DFT results

As₄Ga₄ScTa₂Y [No. 21], neutral Ta vacancy, 24-atom cell, from the pure elements; PET-MAD-S 1.6 (machine-learned potential); formation energy: 2.06 eV
Al₂AsInP₂ [No. 44], Cd replacing In, 1 in 5; PBE; substitution energy: 0.78 eV
ScZnInO4 [R3m], neutral Zn-on-In antisite, 28-atom cell; PBEsol; net spin moment of the cell: 0.950 μB; largest spin moment on one atom: 0.104 μB
ordered Mg₀.₅Cd₀.₅S, (11-20) film, about 8 Å thick ({110} on the underlying cubic axes); HSE06@PBE; ionization potential: 6.98 eV
(0 0 1) B1 NY surface, 7.4 Å film; PBE; surface energy: 1.01 J/m2
(0 1 0) Ge₂N₂O surface [No. 36], 8.8 Å film; HSE06@PBE; calculated smallest direct gap: 2.909 eV
cubic perovskite F₃KMn [No. 221], Cu replacing Mn, 25% Cu; PBE (remark: not the ground state; doubtful); calculated widest gap near the Fermi level: 1.293 eV; calculated gap between filled and empty levels: 0.000 eV
A-type O₃Y₂ [No. 164]; r2SCAN+D3(BJ)-ATM; volume: 13.4 Å³/atom [experiment: O3Y2 (Ia-3): volume = 14.89 Å³/atom (diffraction)]
CuAu-ordered GaP₀.₅As₀.₅; r2SCAN; volume: 21.5 Å³/atom
(1 0 0) tetragonal O₂Zr surface, 7.2 Å film; PBEsol; electron affinity: 2.46 eV [experiment: O2Zr (phase not stated): electron affinity = 2.07 eV]
SSeTi [No. 156], Cl replacing Se (site 3 of 3), 1 in 12; PBE+D3(BJ); substitution energy: -0.84 eV
(11-20) HSeY surface [No. 187], 5.7 Å film; PET-MAD-S 1.6 (machine-learned potential); surface energy: 1.19 J/m2
(0 1 0) GeN₄Si₂ surface [No. 11], 4.5 Å film; LDA; calculated smallest direct gap: 0.608 eV
Al₄Li₅ [No. 12], Pb replacing Al (next to 3 Al and 11 Li), 1 in 32; r2SCAN; lattice constant a: 7.741 Å; lattice constant b: 4.465 Å; lattice constant c: 8.413 Å; mean distance from the doped site to its 14 nearest neighbours: 3.010 Å; change in volume per atom: 0.905 %
Al₆Cu₂Ru [No. 164], neutral Cu vacancy, 36-atom cell; PBEsol; mean outward shift of the defect site's first shell of neighbours: -0.063 Å; largest shift of a host atom: 0.684 Å
(0 0 1) rock-salt PbSe surface, 15.3 Å film; r2SCAN; ionization potential: 4.52 eV
CoFe₇Ni₆ [No. 123], Cu replacing Ni (site 2 of 3), 16.7% Cu; AM05; density of states within about 0.4 eV of the Fermi level: 0.978 states/eV per atom; spin polarisation near the Fermi level: -23.88 %; net spin moment of the cell: 22.03 μB; largest spin moment on one atom: 2.554 μB
(1 0 0) LaRuSi₃ surface [No. 107], 4.3 Å film; rev-vdW-DF2; density of states within about 0.2 eV of the Fermi level: 0.627 states/eV per atom
MgCd3S2Se2 [Cm]; PET-OMat-S (machine-learned potential) (remark: without LO-TO splitting); highest zone-center phonon: 292 cm-1
IMoP [No. 186]; rev-vdW-DF2; density of states within about 0.4 eV of the Fermi level: 0.363 states/eV per atom
Hf3ZrO8 [Amm2], neutral O vacancy (site 2 of 6), 24-atom cell; PBE0@PBE; calculated widest gap near the Fermi level: 3.522 eV; calculated gap between filled and empty levels: 2.901 eV
ILaO [No. 129]; SCAN; calculated widest gap near the Fermi level: 3.819 eV; calculated gap between filled and empty levels: 3.819 eV [experiment: band gap = 4.82 eV (powder, diffuse reflectance)]
CSi₃ [No. 115], neutral Si vacancy (next to 4 Si), 32-atom cell; PBEsol; density of states within about 0.4 eV of the Fermi level: 0.099 states/eV per atom
ordered Sn₀.₇₅Si₀.₂₅C [No. 215]; PBEsol; Vickers hardness (empirical estimate): 15.40 GPa; longitudinal speed of sound in a polycrystal: 6.803 km/s; transverse speed of sound in a polycrystal: 4.035 km/s; elastic Debye temperature: 547.8 K
Al₂GaIn₂Sb₅ [No. 8]; r2SCAN; formation energy: -0.24 eV/atom
L10 NiPt [P4/mmm], (110) surface, 11.4 Å film; PET-OMat-S (machine-learned potential); surface energy: 2.13 J/m2
ordered Ga₀.₅Al₀.₅As [No. 156], neutral interstitial Al, under -0.8% of biaxial strain in the (0001) plane, 36-atom cell; r2SCAN; calculated widest gap near the Fermi level: 1.171 eV; calculated gap between filled and empty levels: 0.000 eV
Pt₄S₅SeTe₂, sheet; HSEsol (remark: doubtful: it includes the strain energy of another functional's geometry); energy of mixing from Pt2Se3Te and Pt2S3Te as such sheets: 5.691 meV/atom
InSe [No. 160], sheet, 1 layer; r2SCAN+D4; electron affinity: 4.20 eV [experiment: InSe (layered, R3m): electron affinity = 4.45 eV (few layers)]
rock-salt TiC [Fm-3m], (001) surface, 6.4 Å film; LDA (remark: doubtful: it includes the strain energy of another functional's geometry); surface energy: 2.13 J/m2 [experiment: TiC (Fm-3m): mean surface energy = 1.19 J/m² (face)]
AlGaLa₂O₆ [No. 148]; PBE; volume: 11.7 Å³/atom
Ge2SSe3 [C2], P substituting for Se (site 1 of 2), under +2% of biaxial strain in the (100) plane ({001} on the underlying tetragonal axes), 1 in 18; HSE06@PBE (remark: doubtful); calculated widest gap near the Fermi level: 1.446 eV